| compound | space group | functional | remark | result | expt. |
|---|---|---|---|---|---|
| CrS | C2/c | r2SCAN+D3 | D3 may have made this false | atomic volume 16.2 Å³ per atom | CrS (P63/mmc): volume = 14.81 Å³/atom (diffraction) |
| PbFeO(BO3) | Pnma | optB86b-vdW | - | elastic tensor component C33 148 GPa; elastic tensor component C44 65.5 GPa; elastic tensor component C66 31.6 GPa | - |
| caesium silver antimony chloride double perovskite | Fm-3m | PBEsol | - | formation energy per atom -1.34 eV per atom | - |
| YNiGe3 | Cmmm | HSE06 | - | unit-cell parameter a 4.054 Å; lattice constant b 21.518 Å; lattice parameter c 4.074 Å | a = 4.054, b = 21.52, c = 4.062 Å (orthorhombic SmNiGe3-type, 300 K, Cmmm setting, powder x-ray diffraction with Si reference, on the paper's own axes) |
| CeRhAs | Pnma | revPBE, Reuss's bound, as under hydrostatic pressure | - | bulk modulus B0 87 GPa | bulk modulus = 70 GPa (250 K, synchrotron powder XRD in a diamond anvil cell to 2.5 GPa) |
| barium magnesium tetrafluoride | Cmc21 | rVV10, Reuss's bound, as under hydrostatic pressure | - | bulk modulus B0 57 GPa | bulk modulus = 60.65 GPa (orthorhombic, 293 K, adiabatic, Hill average of single-crystal constants, ultrasonic pulse) |
| indium mononitride | - | r2SCAN | without LO-TO splitting | highest optical phonon frequency at Γ 573 1/cm | InN (F-43m): highest zone-centre phonon = 457 cm⁻¹ (film, Raman scattering) |
| TiP-type molybdenum monocarbide | - | SCAN | - | bulk modulus B0 354 GPa | - |
| Cu2MnIn | Fm-3m | rev-vdW-DF2 | - | magnetization M 0.92 Bohr magnetons per atom | saturation moment per atom = 1 μB |
| 1T-platinum disulphide | P-3m1 | PBEsol | the highest polar mode's | zone-center transverse-optic mode frequency ωTO 322 1/cm | - |
| B2 IrAl | Pm-3m | PBEsol | - | atomic volume 13.4 Å³ per atom | - |
| elemental erbium | P63/mmc | OFR2 | 4f moments left out | Er spin moment 0.00 Bohr magnetons | ordered moment = 9 μB (hcp, for Er, neutron diffraction) |